Calculated properties

With r2SCAN+D3(BJ), we obtain for an ultrathin sheet of rhombohedral Bi$_{2}$Te$_{2}$Se (space group R3m) (2 layers) a calculated smallest direct gap of 0.775 eV. As measured, bulk Bi2Te2Se (R-3m) has a band gap of 0.29 eV (maximum of Bi2Te3-Bi2Se3 solid solutions, near this composition).
Calculations on a (0001)-oriented alpha-quartz GeO$_{2}$ surface (space group P3$_{2}$21) (9.5 Å film) with HSE06@PBE yield a calculated smallest direct gap of 5.541 eV. As measured, bulk GeO2 (hexagonal, quartz type, P3121) has a band gap of 6.6 eV.
Calculations on the (110) surface of InGaAlP3 (space group C2221) (15.9 Å film) with r2SCAN yield a calculated smallest direct gap of 1.220 eV.
With LDA, we obtain for an ultrathin sheet of rhombohedral HfZrN$_{2}$I$_{2}$ (space group R3m) (3 layers) a calculated smallest direct gap of 1.622 eV.
Calculations on an ultrathin sheet of rhombohedral ordered MoSe$_{1.75}$S$_{0.25}$ (space group R3m) (2 layers) with LDA yield a calculated smallest direct gap of 1.429 eV.
With SCAN, we obtain for the (001) surface of AlTaO4 (space group P2/c) (9.8 Å film) a calculated smallest direct gap of 3.409 eV.
Calculations on tetragonal SiS$_{2}$ (space group I$\bar{4}$2d) with HSE06@PBE yield a calculated smallest direct gap of 4.429 eV.
With HSE06@PBE, we obtain for an ultrathin sheet of rhombohedral ordered GaSe$_{0.5}$S$_{0.5}$ (space group R3m) (3 layers) a calculated smallest direct gap of 2.150 eV.
With PBE, we obtain for orthorhombic In$_{2}$AlN$_{3}$ (space group Cmc2$_{1}$) a calculated smallest direct gap of 0.868 eV.
Calculations on a (110)-oriented zincblende AlP surface (11.6 Å film) with r2SCAN0 yield a calculated smallest direct gap of 3.290 eV. Experimentally, bulk AlP (zincblende, F-43m) has a smallest direct gap of 3.62 eV (298 K).
With PBE0@PBE, we obtain for a (101)-oriented tetragonal TlSe surface (8.1 Å film) a calculated smallest direct gap of 2.514 eV. In experiments on bulk TlSe (I4/mcm), the smallest direct gap is 1.05 eV (along c, polarised optical measurement).
With r2SCAN+D3(BJ), we obtain for rhombohedral Na$_{2}$Li$_{2}$TeSe (space group R3m) a calculated smallest direct gap of 2.761 eV.
Calculations on a (110)-oriented cubic ZrSiO$_{4}$ surface (space group F$\bar{4}$3m) (11.7 Å film) with PBE yield a calculated smallest direct gap of 1.085 eV.
Calculations on rhombohedral NaYAsBr (space group R3m) with HSE06@PBE yield a calculated smallest direct gap of 2.906 eV.
Calculations on an ultrathin sheet of orthorhombic TlI (space group Cmcm) (1 layer) with HSE06@PBE yield a calculated smallest direct gap of 3.410 eV. When bulk TlI (Cmcm) is measured, the band gap is 2.79 eV.
Calculations on a (110)-oriented tetragonal LaVO$_{4}$ surface (space group I4$_{1}$/amd) (10.5 Å film) with HSE06 yield a calculated smallest direct gap of 4.366 eV.
With HSE06, we obtain for rhombohedral WSSe (space group R3m) a calculated smallest direct gap of 2.290 eV. When WSSe (alloy, P63/mmc) is measured, the optical gap is 1.77 eV (1 layer, micro-photoluminescence peak).
With HSE06, we obtain for monoclinic NaOH a calculated smallest direct gap of 4.836 eV.
Calculations on a (100)-oriented orthorhombic Ga$_{2}$AlSb$_{3}$ surface (space group Imm2) (4.3 Å film) with PBEsol yield a calculated smallest direct gap of 1.285 eV.
With PBE+D3(BJ), we obtain for an ultrathin sheet of hexagonal SnSSe (space group P6$_{3}$mc) (1 layer) a calculated smallest direct gap of 1.377 eV.
With HSE06@PBE, we obtain for a (100)-oriented tetragonal LiBGeO$_{4}$ surface (space group I$\bar{4}$) (4.6 Å film) a calculated smallest direct gap of 5.610 eV.
With PBEsol, we obtain for trigonal AlYO$_{3}$ (space group P3m1) a calculated smallest direct gap of 3.041 eV.
With PBE0@PBE, we obtain for a (101)-oriented tetragonal PtS surface (space group P4$_{2}$/mmc) (18.3 Å film) a calculated smallest direct gap of 2.107 eV. In experiments on PtS (tetragonal, B17, P42/mmc), the band gap is 0.64 eV (polycrystal, thermal gap, p-type).
Calculations on hexagonal Li$_{3}$Bi (space group P6$_{3}$/mmc) with HSE06+D3(BJ) yield a calculated smallest direct gap of 1.372 eV.